First-principles data

AgNa₇O₄ (R3̄m) / DFT-PBE / formation enthalpy: -0.90 eV per atom
D019 Mn₃Ga, on the lattice of Mn3Sn / DFT-PBEsol / N(E) within ~0.2 eV of E_F: 1.245 states/eV per atom / spin polarisation of the electronic states near the Fermi level: 13.19 % / highest spin moment of any atom: 2.697 μ_B; vs measured: unstrained Mn3Ga (D0_19, P63/mmc): ordered moment = 2.4 μB (for Mn)
cubic KTO, -4.5% uniaxial strain along [111], other dimensions held / rVV10 (remark: doubtful: the result may have an error that comes from the set-up or the analysis) / electron effective mass: 0.40 m₀; vs measured: unstrained KTaO3 (perovskite, Pm-3m): electron mass = 0.8 m_e (density-of-states, Seebeck coefficient)
hexagonal gallium nitride, -2% biaxial strain in the (0001) plane / DFT-PBEsol (remark: without LO-TO splitting) / highest-frequency Γ mode without LO–TO splitting: 696 1/cm; vs measured: unstrained GaN (P63mc): highest zone-centre phonon = 692 cm⁻¹ (300 K, inelastic x-ray scattering)
ZrMoCN (P3m1), -1.5% uniaxial strain along [0001] / DFT (LDA) / N(E) within ~0.2 eV of E_F: 0.685 states/eV per atom / average v_F: 3.245 10⁵ m/s / strain energy: 2.576 meV per atom / applied uniaxial stress (σ > 0 for tension): -4.813 GPa
Mg2ZnO3 (P3m1), P3m1 order with 17% unlike pairs / rigid-ion Morse (force field) / cell volume per atom: 11.9 Å³ per atom
Al₅YN₆ (P4/mmm) / PET-OMAD-S (machine-learned potential) / formation enthalpy: -1.24 eV per atom
InGaAl₂As₂Sb₂ (Pm), -1.2% biaxial strain in the (001) plane / DFT-PBE / theoretical VBM–CBM gap: 0.00 eV
ordered Sc₀.₅Ga₀.₅N (R3̄m) / MACE-MPA-0 (machine-learned potential) / cell volume per atom: 10.5 Å³ per atom
Cs2PbSnBr2Cl4 (I4/mmm) / DFT (r2SCAN) / cell volume per atom: 37.2 Å³ per atom
TiWCu₂ (Pmm2), on the lattice of TiTaCu2 / RPBE / N(E) within ~0.2 eV of E_F: 0.851 states/eV per atom / average v_F: 3.563 10⁵ m/s
4H-germanium, +2% biaxial strain in the (0001) plane, other dimensions held / PW91 (remark: without LO-TO splitting) / highest-frequency Γ mode without LO–TO splitting: 260 1/cm; vs measured: Ge (Fd-3m): highest zone-centre phonon = 300 cm⁻¹ (at room temperature, by Raman spectroscopy, on intrinsic Ge)
AgAlOSe (R3m) / PBE+D3 / theoretical VBM–CBM gap: 0.00 eV
ordered Mg₀.₅Zn₀.₅Te (P3m1) / DFT-PBEsol / lowest ω_opt(Γ) (< 0 if imaginary): 35.06 1/cm
TiSTe, 2D sheet, +0.75% uniaxial strain in its plane, at right angles to a shortest lattice vector / DFT-PBE / N(E) within ~0.2 eV of E_F: 0.289 states/eV per atom
ordered GaP₀.₅As₀.₅ (P3m1), +2.4% biaxial strain in the (0001) plane / PBE+D3 / cell volume per atom: 23.0 Å³ per atom